Formula, Space group, observed, Functional, Cell volume per atom [Å3/atom]
Cd2TiO4, P4322, -, MACE-MPA-0 (machine-learned potential), 13.5
ordered ScAs0.25P0.25Sb0.5, P4/mmm, -, r²SCAN, 22.6
LaZnAl, C2/m, -, r²SCAN, 23.1
Sc2BiS, Pmmn, -, PET-OMAD-S (machine-learned potential), 21.8
MnFe3Al2B4, Cm, -, SevenNet-l3i5 (machine-learned potential), 9.1
ordered AgSn0.5Ge0.5SiP3, P1, -, r²SCAN, 21.0
C40 vanadium disilicide, P6222, volume = 12.82 Å³/atom (diffraction), PET-MAD-S 1.6 (machine-learned potential), 12.4
Ti2Pt2InSb, I-42d, -, MS0, 19.5
PbF3, I4/mmm, -, PET-MAD-S 1.6 (machine-learned potential), 23.1
ordered CrTeBr0.5I0.5, Pmm2, -, r2SCAN+D3(BJ), 28.1
ordered CoGa0.8Al0.2, P4/mmm, -, PET-OMat-S (machine-learned potential), 11.9
NiAs-type SnCu, -, volume = 19.33 Å³/atom (diffraction), r2SCAN+SOC, 18.6
V4NiPd2, Cmmm, -, HSE, 13.4
scandium dioxide, C2/m, -, MACE-MPA-0 (machine-learned potential), 10.9
AuBe5-type UPt5, -, -, GGA-PBEsol, 16.8
V9W, P21/m, -, MACE-MPA-0 (machine-learned potential), 13.6